Simulation summary

r2SCAN+SOC run on Cu2InSn (Pmc2_1, #26) finished: theoretical band gap = 0.00 eV
WC run on Pt4Cu3Ag2 (Imm2, #44) finished: theoretical band gap = 0.00 eV
HSE run on VWB4 (Pmma) finished: theoretical band gap = 0.00 eV
r²SCAN run on Ba6NiAu (P-31c, #163), +1.5% shear strain between [1-100] and [0001] finished: theoretical band gap = 0.00 eV
r²SCAN run on RhCo3C (Pm-3m) finished: theoretical band gap = 0.00 eV
HSE run on BaNb2O6 (Pmma), +2.4% biaxial strain in the (001) plane, other dimensions held finished: theoretical band gap = 3.07 eV [experiment: unstrained BaNb2O6 (C2221): band gap = 3.84 eV (powder, diffuse reflectance)]
r2SCAN+SOC run on AuCu8 (I4/mmm) finished: theoretical band gap = 0.00 eV
SCAN0 run on Pb3MgS4 (P4/mmm, #123), +1% biaxial strain in the (001) plane finished: theoretical band gap = 1.74 eV
RS-DDH run on LaYO3 (lanthanum yttrium oxide) (P-6m2, #187), -1.6% biaxial strain in the (0001) plane finished: theoretical band gap = 4.04 eV
HSE run on InAl5P2As4 (P3m1, #156), -1.5% biaxial strain in the (0001) plane finished: theoretical band gap = 1.20 eV
DFT-LDA run on TaSSe, sheet finished: theoretical band gap = 0.00 eV
WC run on bcc iron, -0.8% uniaxial strain along [111] finished: theoretical band gap = 0.00 eV [experiment: unstrained Fe (Im-3m): band gap = 0 eV (a metal, no gap)]
N12 run on Hf3Zr3N2 (R32) finished: theoretical band gap = 0.00 eV
mBEEF run on Cs2SiF6 (cesium hexafluorosilicate) (Fm-3m, #225), on the lattice of Cs2RuF6 finished: theoretical band gap = 7.74 eV
DFT-LDA run on InBPSb (P3m1), -1.2% uniaxial strain along [1-100] (remark: doubtful: the gap is so narrow that the bands may be crossed or inverted) finished: theoretical band gap = 0.05 eV
GGA-PBEsol run on ordered In0.2Ga0.8P0.8Sb0.2 (Cm, #8), on the lattice of InGa4As4Sb (remark: doubtful: the gap is so narrow that the bands may be crossed or inverted) finished: theoretical band gap = 0.04 eV